First-principles data

We ran DFT (PBEsol) on CoRhAl in F-43m and found that its magnetic moment is 0.67 μB/atom.

When BaMoWO6 in P312 is calculated with r2SCAN meta-GGA, the magnetic moment is 0.22 μB/atom.

We ran PBEsol+SOC on UFe₄Si₄ in I4/m, #87 (under biaxial strain of +1.2% in the (001) plane) (remark: not the ground state) and found that its magnetic moment is 0.18 μB/atom.

When BaLaFeTaO₆ in Cm, #8 is calculated with r2SCAN meta-GGA, the magnetic moment is 0.40 μB/atom.

When Rb₂MnFeC₆N₆ in Fm3̄m, #225 (uniaxial strain ε = -1% along [111]) is calculated with r²SCAN-L, the magnetic moment is 0.06 μB/atom.

When K₃CrO₈ in I4̄2m, #121 is calculated with AM05, the magnetic moment is 0.08 μB/atom.

When FeCu₂Au in R3̄m, #166 is calculated with r2SCAN meta-GGA, the magnetic moment is 0.76 μB/atom.

When NpS2 in P4/nmm is calculated with PBEsol+SOC, the magnetic moment is 1.04 μB/atom.

When FeCo₂Ge₄ in C2/m, #12 ((001) in-plane biaxial strain of +2.4%, no out-of-plane cell relaxation) is calculated with DFT (PBEsol), the magnetic moment is 0.12 μB/atom.

We ran r2SCAN meta-GGA on Fe₂Pd₉Bi in I4/mmm, #139 (under an applied pressure of 2.5 GPa) (remark: not the ground state) and found that its magnetic moment is 0.76 μB/atom.

We ran DFT (PBEsol) on RbFeCl₃ in Pm3̄m, #221 and found that its magnetic moment is 0.00 μB/atom.

We ran r2SCAN meta-GGA on CoPd₂Zn in P4mm, #99 ((001) in-plane biaxial strain of +1.5%, no out-of-plane cell relaxation) and found that its magnetic moment is 0.49 μB/atom.

We ran PBEsol+SOC on PuRu2Si2 in Fmmm (+3.6% biaxial strain in the (001) plane) (remark: not the ground state) and found that its magnetic moment is 0.00 μB/atom.

We ran HSE06 hybrid DFT on HMnOI in Pmc21 and found that its magnetic moment is 0.00 μB/atom.

We ran r2SCAN meta-GGA on CrAu₂ in Pnma, #62 and found that its magnetic moment is 0.00 μB/atom.

When PuFe2Si2 in I4/mmm is calculated with DFT-LDA (remark: not the ground state), the magnetic moment is 0.00 μB/atom.

When SrCaCoMoO6 in I-4 is calculated with DFT (PBEsol), the magnetic moment is 0.30 μB/atom.

When Ti₂Mn₂Ir₂AlGe in P4̄m2, #115 is calculated with HSE06 hybrid DFT, the magnetic moment is 0.12 μB/atom.

We ran DFT (PBEsol) on MnFe₅Al₆ in P4/mmm, #123 (+2.25% shear, axes [110] and [001]) and found that its magnetic moment is 0.45 μB/atom.

We ran DFT-LDA on TaMnRhPt in Pmmm (spins parallel) and found that its magnetic moment is 0.48 μB/atom.

When Ru₃Co in Pmm2, #25 is calculated with r2SCAN meta-GGA, the magnetic moment is 0.27 μB/atom.

We ran DFT-LDA on ScAgCu₂F₈ in I4̄, #82 and found that its magnetic moment is 0.00 μB/atom.

When Mo₃Pt₁₂Al in P4/mmm, #123 is calculated with OFR2, the magnetic moment is 0.30 μB/atom.

When CrB-type MnB (under biaxial strain of -0.8% in the (010) plane) is calculated with vdW-DF2, the magnetic moment is 0.72 μB/atom. Measurements on unstrained MnB (Cmcm) find a saturation moment per atom of 0.77 μB (10 K, vibrating-sample magnetometry).